First-principles data

GaInAsSb (Pmm2) (biaxial ε$_{∥}$ = +1.6%, (100) plane) was studied in DFT-PBEsol, where its lattice constant a equals 4.244 Å, its lattice constant b equals 4.396 Å, its lattice constant c equals 6.223 Å, its density equals 5.452 g/cm³, its mean distance to the nearest neighbour equals 2.600 Å and its shortest distance from Sb to its first shell of neighbours equals 2.666 Å.
SnSi$_{7}$ (R3m) was studied in DFT (LDA), where its volume equals 21 Å³ per atom.
Ge$_{4}$SSe$_{3}$ (Pm) (biaxially strained by -2.4% in the (001) plane, cell otherwise fixed) was studied in rev-vdW-DF2, where its hole mass (harmonic mean over directions) equals 0.275 m_e, its energy relative to the unstrained cell equals 9.357 meV/atom and its mean in-plane stress, positive in tension equals -2.803 GPa.
Within PBE+D3(BJ), AlPS$_{2}$Te$_{2}$ (C2) is found to have a volume of 28 Å³ per atom.
Within MACE-MPA-0 (machine-learned potential), WZrN$_{2}$ (P$\bar{3}$m1) is found to have a bulk modulus of 287 GPa.
Within DFT-PBEsol, Y4MnFe3Si4 (P-4m2) is found to have a volume of 17 Å³ per atom.
Within PBE+D3(BJ), HgCd$_{2}$MgTe$_{4}$ (Pm) is found to have a calculated band gap of 0.8 eV.
In2GaAlP2As2 (Pm) was studied in DFT-HSE06, where its calculated band gap equals 1.1 eV.
K2NaCrF6 (Fm-3m) was studied in PBE+U, where its largest spin moment on one atom equals 2.900 μB.
monazite-type BiAsO$_{4}$ was studied in PBE+D4, where its calculated band gap equals 3.1 eV.
fluorite-type CoSi$_{2}$ (under 6 GPa pressure) was studied in DFT-PBE, where its lowest optical phonon at the zone centre (negative if imaginary) equals 345.2 cm⁻¹.
Within DFT-PBEsol, ZrPdSn (F-43m) (remark: doubtful) is found to have a volume of 21 Å³ per atom. In the lab, it shows a volume of 21.05 Å³/atom (diffraction).
Within DFT-PBE, Cr$_{4}$YAs$_{2}$ (Pnnm) is found to have a lattice constant a of 6.821 Å, a lattice constant b of 7.662 Å and a lattice constant c of 4.005 Å.
Within DFT-PBE, NbTaO$_{5}$ (Pmm2) (uniaxial strain ε = -0.5% along [001]) is found to have a volume of 13 Å³ per atom.
Within DFT-HSE06, rhombohedral Al$_{4}$C$_{3}$ (biaxial ε$_{∥}$ = +4.5%, (0001) plane) is found to have a calculated smallest direct gap of 2.701 eV.
Within DFT-PBEsol, NbZr$_{2}$HfO$_{8}$ (Pmm2) (biaxial ε$_{∥}$ = -1%, (001) plane) (remark: doubtful) is found to have a density of states within about 0.4 eV of the Fermi level of 0.262 states/eV per atom.
CoAg2Cu (Pmm2) (+3% biaxial strain in the (001) plane) was studied in DFT-PBEsol, where its longest distance from Co to its first shell of neighbours equals 2.758 Å and its strain normal to the (001) plane equals -2.962 %.
Mo$_{2}$Ti$_{2}$S$_{3}$Se$_{5}$ (P3m1) was studied in PBE+D3(BJ), where its energy of formation equals -0.9 eV per atom.
Within DFT-PBE, Ni$_{4}$GeSi$_{3}$ (R3) (biaxial ε$_{∥}$ = +1%, (0001) plane) is found to have a density of states within about 0.2 eV of the Fermi level of 0.343 states/eV per atom.
Within DFT-PBE, Mg2TlCd (F-43m) is found to have a volume of 25 Å³ per atom.
Within DFT-r2SCAN, TaY$_{3}$O$_{7}$ (Cmcm) (remark: doubtful: it includes the strain energy of another functional's geometry) is found to have an energy of formation of -3.8 eV per atom.
Within rigid-ion Morse (force field), Ruddlesden-Popper SnSr$_{2}$O$_{4}$ (I4/mmm) (remark: without LO-TO splitting) is found to have a top optical phonon of 752 cm⁻¹.
hcp Cu was studied in PET-OMat-S (machine-learned potential), where its volume equals 12 Å³ per atom. When Cu (Fm-3m) is measured, the volume is 11.60 Å³/atom (diffraction).
Cr$_{3}$Ti$_{4}$N$_{7}$ (C2/m) was studied in SevenNet-l3i5 (machine-learned potential), where its bulk modulus equals 224 GPa.